DFT results

Mo₄SSe₇ [Pm, #6], biaxial ε_∥ = +1.5%, (001) plane
functional: rev-vdW-DF2
longest distance from Se to its first shell of neighbours: 2.560 Å
strain normal to the (001) plane: -0.729 %

Cu₂ZnCl₆ [C2/m, #12]
functional: PBE+D3(BJ)
mean distance from the Cu site to its 6 nearest neighbours: 2.443 Å

SiGe [R3̄m, #166]
functional: MACE-MPA-0 (machine-learned potential)
remark: doubtful: it includes the strain energy of another functional's geometry
formation energy: 0.39 eV/atom

Ga2SeS [P-6m2]
functional: PBE+D3
formation energy: -0.65 eV/atom

Ta₂O₅ [Pmmn, #59], +1.5% uniaxial strain parallel to [010]
functional: GGA-PBEsol
longest distance from Ta to its first shell of neighbours: 2.227 Å
mean transverse strain: -0.433 %

AlIn₂GaO₆ [R3, #146]
functional: GGA-PBEsol
formation energy: -2.05 eV/atom

MnBi₂Te₄ [R3̄m, #166], biaxial ε_∥ = +3%, (0001) plane
functional: r²SCAN
largest spin moment on one atom: 4.392 μB
measured: unstrained MnBi2Te4 (R-3m): ordered moment = 4.04 μB (for Mn, 10 K, neutron powder diffraction)

Pb₂ZrSnO₆ [P4mm, #99]
functional: GGA-PBE
theoretical band gap: 1.93 eV

SrCaMoWO₈ [I4̄, #82]
functional: GGA-PBE
volume: 14.4 Å³/atom

WReS₂Te₂ [P6̄m2, #187]
functional: optB88-vdW
remark: without LO-TO splitting
highest zone-center phonon: 394 cm-1

SnSSe, ultrathin sheet
functional: GGA-PBEsol
remark: doubtful
ionization potential: 5.88 eV

Mg₂AgGe [F4̄3m, #216]
functional: GGA-PBE
lowest optical phonon at the zone centre (negative if imaginary): 69.35 cm⁻¹

hcp Tl
functional: revPBE
density of states within about 0.2 eV of the Fermi level: 0.502 states/eV per atom
mean Fermi velocity: 9.850 10⁵ m/s
shear modulus (Hill average): 4.66 GPa
Young's modulus (Hill average): 13.02 GPa
elastic constant C11: 24.12 GPa
elastic constant C12: 19.94 GPa
measured: shear modulus = 2.71 GPa, Young's modulus = 8.1 GPa (hexagonal), C11 = 40.8 GPa (single crystal, 300 K, ultrasonic pulse-echo), C12 = 35.4 GPa (single crystal, 300 K)

GeSi9 [I-4m2], -0.8% uniaxial strain along [100]
functional: GFN1-xTB (tight binding)
theoretical band gap: 0.44 eV

HfS₂, ultrathin sheet, +1% uniaxial strain along the shortest lattice vector
functional: GGA-PBEsol
energy relative to the unstrained cell: 0.862 meV/atom
uniaxial stress, positive in tension: 0.794 N/m

CdCl2-type NiCl2 [R-3m], -1% biaxial strain in the (0001) plane
functional: PET-OMat-S+D3(BJ) (machine-learned potential)
remark: without LO-TO splitting
highest zone-center phonon: 268 cm-1

RbTl2Bi [Fm-3m], on the lattice of KTl2Bi
functional: SevenNet-0 (machine-learned potential)
lowest optical phonon at the zone centre (negative if imaginary): 48.89 cm⁻¹

LuInSi₂O₇ [C2, #5]
functional: GGA-PBE
remark: doubtful: it includes the strain energy of another functional's geometry
formation energy: -2.72 eV/atom

Rh₃O₄ [Fd3̄m, #227]
functional: vdW-DF-cx
density of states within about 0.4 eV of the Fermi level: 0.862 states/eV per atom

Ta₆HfC₇ [Immm, #71]
functional: r2SCAN+rVV10
formation energy: -0.82 eV/atom

LiAsO₃ [R3̄c, #167], biaxial ε_∥ = +0.5%, (0001) plane
functional: SevenNet-0 (machine-learned potential)
volume: 11.8 Å³/atom
measured: unstrained LiAsO3 (R-3): volume = 9.48 Å³/atom (diffraction)

EuZn₂CSe [P3m1, #156], biaxial ε_∥ = -2%, (0001) plane
functional: GGA-PBE
strain normal to the (0001) plane: 1.431 %

Al₂B₃N₄P [Imm2, #44], shear strain of +1.12% between the [001] and [100] directions
functional: GGA-PBE
mean distance to the nearest neighbour: 1.754 Å
shortest distance from B to its first shell of neighbours: 1.670 Å
longest distance from B to its first shell of neighbours: 1.900 Å

CaHfCd₆ [P4/mmm, #123], -0.8% uniaxial strain parallel to [100]
functional: GGA-PBEsol
theoretical band gap: 0.00 eV